How well do first-principles methods describe lammerite (Cu3(AsO4)2) (P21/c)?

Density: calculated: PBE0 5.18 g/cm³; r2SCAN meta-GGA 5.24 g/cm³; r2SCAN+U 5.24 g/cm³ | experiment: 5.16 g/cm³ (monoclinic)
Volume: calculated: r2SCAN+U 11.21 Å³/atom; PBE0 11.54 Å³/atom; r2SCAN meta-GGA 11.41 Å³/atom | experiment: 11.85 Å³/atom (diffraction); 11.37 Å³/atom (diffraction)
Formation energy: calculated: r2SCAN+U -1.177 eV/atom; PBE0 -1.055 eV/atom; r2SCAN meta-GGA -1.077 eV/atom | experiment: -1522.6 kJ/mol, or -1.2139 eV/atom (formation enthalpy, 298 K)